Simulation summary

| Crystal | Symmetry | Theory | Remark | Result | expt. |
|---|---|---|---|---|---|
| Ga7AlN4P4 | P3m1 | r2SCAN-L | - | E_form -0.4 eV per atom | - |
| TaRh2Cu | P4/mmm | DFT (LDA) | - | electronic DOS in a window of about ±0.2 eV centered on the Fermi energy 0.168 states/eV per atom; average vF 5.640 10⁵ m/s | - |
| Cd2HgZnSe3S | Pmm2 | DFT-HSE06 | - | d_max from Hg to its first coordination shell 2.659 Å | - |
| MgCu4Zn2Ga | P4/mmm | DFT-HSE06 | - | E_form -0.1 eV per atom | - |
| In3AlSb2As2 | C2 | DFT-r2SCAN | without LO-TO splitting | highest Γ-point phonon frequency 331 1/cm | - |
| Ti2MoNbRu4 | P4/mmm | MACE-MPA-0 (machine-learned potential) | - | E_form -0.3 eV per atom | - |
| ilmenite nickel titanate | R-3 | PET-OMat-S (machine-learned potential) | not the ground state | volume 10 Å³ per atom | volume 10.11 Å³/atom (diffraction) |
| CsHgF | P4/nmm | DFT-PBEsol | - | θD^el 114.3 K | - |